monoclinic MnCo₂Pt₅Ni₂ [No. 10] by r2SCAN meta-GGA → E_f -0.25 eV/atom
cubic W [No. 227] by r2SCAN meta-GGA → V/N 16.6 A^3/atom; vs measured: W (Im-3m): volume 15.85 Å³/atom (298 K, diffraction)
rhombohedral Sn₅SiC₄ [No. 160], at 4 GPa by r2SCAN+rVV10 → V/N 16.3 A^3/atom
monoclinic MnCoLiAu₆ [No. 8] by r2SCAN meta-GGA → DOS within ~0.2 eV of E_F 0.329 states/eV per atom, spin polarization around the Fermi energy -21.78 %, maximum local spin moment 4.351 μ_B